{"formula": "hexagonal perovskite rubidium nickel chloride", "case": "(0001) in-plane biaxial strain of -1%", "xc": "PET-OMat-S (machine-learned potential)", "remark": "without LO-TO splitting", "highest phonon wavenumber at q = 0 (without LO–TO splitting) [cm⁻¹]": 272}
{"formula": "TiCrN2", "sg": "P3m1", "xc": "rSCAN", "remark": "doubtful: it includes the strain energy of another functional's geometry", "formation energy [eV atom⁻¹]": -1.36}
{"formula": "AuAgSn2", "sg": "P3m1", "case": "on the lattice of AuCuSn2", "xc": "r2SCAN", "average nearest-neighbor distance ⟨dNN⟩ [Å]": 2.706, "average distance from the Ag site to its 8 nearest neighbors [Å]": 2.756}
{"formula": "RhCu", "sg": "P-6m2", "xc": "PW91", "atomic volume [Å³ per atom]": 13.4}
{"formula": "K2TaNbO6", "sg": "P4/mmm", "xc": "PET-OMat-S (machine-learned potential)", "atomic volume [Å³ per atom]": 13.2}
{"formula": "Ga2AlSbAs2", "sg": "P3m1", "xc": "PBE+D3", "remark": "doubtful: it includes the strain energy of another functional's geometry", "formation energy [eV atom⁻¹]": -0.29}
{"formula": "Ca2VN3", "sg": "C2/c", "case": "under biaxial strain of +2.25% in the (001) plane, other dimensions fixed", "xc": "HSE06", "calculated Eg (direct) [eV]": 2.829}
{"formula": "CrMnO3F2", "sg": "Cmcm", "xc": "r2SCAN", "net magnetization [μB/atom]": 0.71}
{"formula": "Ru2GeSi", "sg": "P4/mmm", "case": "(110) in-plane biaxial strain of +2%", "xc": "PBE", "atomic volume [Å³ per atom]": 13.7}
{"formula": "Ba2TiSi2O8", "sg": "P4bm", "case": "+1.5% biaxial strain in the (001) plane", "xc": "rigid-ion Morse (force field)", "atomic volume [Å³ per atom]": 14.8, "experiment": "unstrained Ba2TiSi2O8 (P4bm): volume = 14.55 Å³/atom (diffraction)"}
{"formula": "AlN", "sg": "Fm-3m", "case": "at 10 GPa", "xc": "PBEsol+D3(BJ)", "atomic volume [Å³ per atom]": 7.8, "experiment": "AlN (P63mc) at ambient pressure: volume = 10.43 Å³/atom (diffraction)"}
{"formula": "Ta2NbN3", "sg": "R32", "case": "(10-10) in-plane biaxial strain of +1.6%", "xc": "SevenNet-l3i5 (machine-learned potential)", "lowest optical-branch frequency at the BZ center (negative for an imaginary mode) [cm⁻¹]": 141.1}
{"formula": "Fe2CoCu", "sg": "I4/mmm", "xc": "EAM (force field)", "isotropic shear modulus μ (Hill approximation) [GPa]": 40.51, "Hill-averaged Young's modulus [GPa]": 110.2, "ω_max(Γ) of the simulation cell [cm⁻¹]": 284.9, "energy relative to the ordered Pmmm structure [meV/atom]": 0.548, "VRH Poisson's ratio": 0.359, "isotropic aggregate VP [km s⁻¹]": 4.716}
{"formula": "ZrVSiGe", "sg": "Pmm2", "case": "(001) in-plane biaxial strain of +1.2%", "xc": "PBEsol", "remark": "doubtful", "shortest Ge nearest-neighbour distance [Å]": 2.670}
{"formula": "AgNi5Sn2", "sg": "Pm", "xc": "MACE-MPA-0 (machine-learned potential)", "bulk modulus B0 [GPa]": 143}
{"formula": "Ba3ZrTi2O9", "sg": "P4/mmm", "xc": "PBEsol", "atomic volume [Å³ per atom]": 13.4}
{"formula": "SnSi2O6", "sg": "C2", "case": "uniaxial ε_[100] = +3%, ε⊥ = 0", "xc": "PBEsol", "lowest optical-branch frequency at the BZ center (negative for an imaginary mode) [cm⁻¹]": 100.3}
{"formula": "Sc2NbVGa4Sb4", "sg": "C222", "case": "on the lattice of Sc2NbVAl4Sb4", "xc": "PBEsol", "net magnetization [μB/atom]": 0.01}
{"formula": "V2ZnAl", "sg": "P4/mmm", "xc": "SevenNet-l3i5 (machine-learned potential)", "isotropic shear modulus μ (Hill approximation) [GPa]": 39.10, "Hill-averaged Young's modulus [GPa]": 108.7, "C11 [GPa]": 232.0, "C12 [GPa]": 107.2, "C13 [GPa]": 149.3, "C33 [GPa]": 201.7}
{"formula": "germanium", "sg": "I4/mmm", "xc": "PBE", "lowest optical-branch frequency at the BZ center (negative for an imaginary mode) [cm⁻¹]": 70.82}
{"formula": "Ti6AlN7", "sg": "C2/m", "xc": "PBE", "lowest optical-branch frequency at the BZ center (negative for an imaginary mode) [cm⁻¹]": 194.1}
{"formula": "TiSiC2", "sg": "P3m1", "case": "constrained to the HfSiC2 lattice", "xc": "r2SCAN", "calculated Eg (direct) [eV]": 1.266}
{"formula": "ScGaAl2O6", "sg": "R3", "xc": "GW (G0W0@PBE)", "calculated band gap [eV]": 6.23}
{"formula": "WMo3N4", "sg": "P-3m1", "xc": "PET-OMAD-S (machine-learned potential)", "formation energy [eV atom⁻¹]": -0.54}